Computed values

Task: estimate the r²SCAN result for tetragonal Al3PAs2 (I4/mmm, no. 139).
Answer: average volume per atom 17 Å^3/atom

Q: What does OFR2 give for trigonal MnRu3Ga2 (P-3m1, no. 164)?
A: The average volume per atom is 13 Å^3/atom.

Q: What does SG4 give for Ni3C (R-3c)?
A: The average volume per atom is 9 Å^3/atom.

Q: What does GGA-PBEsol give for tetragonal InAl2P3 (I-4m2, no. 119)?
A: The average volume per atom is 22 Å^3/atom.

Q: What does WC give for SrCa2Ga3 (P4/mmm)?
A: The average volume per atom is 25 Å^3/atom.

Q: What does PET-OMat-S (machine-learned potential) give for trigonal Cr3Co4Ge2 (P-3m1, no. 164)?
A: The average volume per atom is 12 Å^3/atom.

Task: estimate the HSE06 result for MgHg5S3Se3 (P3m1).
Answer: average volume per atom 27 Å^3/atom

Task: estimate the HSE06 result for θ-MnN (I4/mmm, no. 139).
Answer: average volume per atom 9 Å^3/atom

Task: estimate the PET-OMAD-S (machine-learned potential) result for monoclinic ordered In0.2Ga0.8P0.8Sb0.2 (Cm, no. 8).
Answer: average volume per atom 23 Å^3/atom

Task: estimate the r²SCAN result for rhombohedral Ta2NbWC3 (R3m, no. 160).
Answer: average volume per atom 12 Å^3/atom

Task: estimate the BEEF-vdW result for 2H-VSe2.
Answer: average volume per atom 22 Å^3/atom

Q: What does BEEF-vdW give for cubic ordered RbCl0.25Br0.75 (Pm-3m, no. 221) (uniaxial strain ε = +2.4% along [110])?
A: The average volume per atom is 43 Å^3/atom.

Q: What does LDA give for tetragonal KGaSnS4 (I-4, no. 82)?
A: The average volume per atom is 26 Å^3/atom.

Task: estimate the SCAN+rVV10 result for tetragonal BeCu2Br4 (I-42m, no. 121).
Answer: average volume per atom 23 Å^3/atom

Task: estimate the SCAN result for tetragonal K2AlH5 (P4/mmm, no. 123).
Answer: average volume per atom 15 Å^3/atom

Q: What does r²SCAN give for orthorhombic Ga2B3P5 (Imm2, no. 44)?
A: The average volume per atom is 15 Å^3/atom.

Task: estimate the LDA result for chalcopyrite ZnGeN2.
Answer: average volume per atom 11 Å^3/atom
As measured, ZnGeN2 (Pna21) has a volume of 11.40 Å³/atom (diffraction).

Task: estimate the HSE06 result for orthorhombic Ca3SeSiC2 (Cmmm, no. 65).
Answer: average volume per atom 25 Å^3/atom

Task: estimate the GGA-PBEsol result for Zr4C2SbS (P-6m2).
Answer: average volume per atom 16 Å^3/atom

Q: What does r²SCAN give for monoclinic Au2HgSiS3Te (Cm, no. 8)?
A: The average volume per atom is 25 Å^3/atom.

Q: What does HISS give for rhombohedral ordered In0.5Al0.5P0.75Sb0.25 (R3m, no. 160)?
A: The average volume per atom is 25 Å^3/atom.

Task: estimate the optPBE-vdW result for cubic ZrNbV4 (F-43m, no. 216) (uniaxial strain ε = +1% along [111]).
Answer: average volume per atom 16 Å^3/atom

Q: What does HSEsol give for tetragonal Hf3NbCN2 (I4mm, no. 107)?
A: The average volume per atom is 13 Å^3/atom.

Q: What does HISS give for tetragonal Si5C3Ge2 (I-4m2, no. 119) (+0.8% biaxial strain parallel to (001))?
A: The average volume per atom is 14 Å^3/atom.

Task: estimate the PET-OMAD-S (machine-learned potential) result for rhombohedral Co2NiCu3Sn6 (R-3, no. 148) (16 GPa).
Answer: average volume per atom 15 Å^3/atom

Task: estimate the GGA-PBEsol result for tetragonal TiIrCoGe (I-4m2, no. 119) (uniaxial strain ε = -1% along [001]).
Answer: average volume per atom 13 Å^3/atom

Task: estimate the SOGGA result for rhombohedral GaSnO2 (R-3m, no. 166).
Answer: average volume per atom 13 Å^3/atom

Task: estimate the GGA-PBEsol result for monoclinic ordered Cs0.2K0.8F (C2/m, no. 12).
Answer: average volume per atom 20 Å^3/atom

Q: What does GGA-PBEsol give for monoclinic Sc2GeTe4 (C2/m, no. 12)?
A: The average volume per atom is 29 Å^3/atom.

Q: What does SevenNet-l3i5 (machine-learned potential) give for triclinic ordered SrAl1.5Ga2.5S7 (P1, no. 1)?
A: The average volume per atom is 25 Å^3/atom.

Q: What does LDA give for tetragonal ordered Cd0.5Zn0.5Se0.25Te0.75 (P-4m2, no. 115)?
A: The average volume per atom is 28 Å^3/atom.

Q: What does rVV10 give for CdI2-type SiS2 (P-3m1, no. 164) (uniaxial strain ε = -1% along [11-20])?
A: The average volume per atom is 19 Å^3/atom.
As measured, unstrained SiS2 (I-42d) has a volume of 21.34 Å³/atom (diffraction).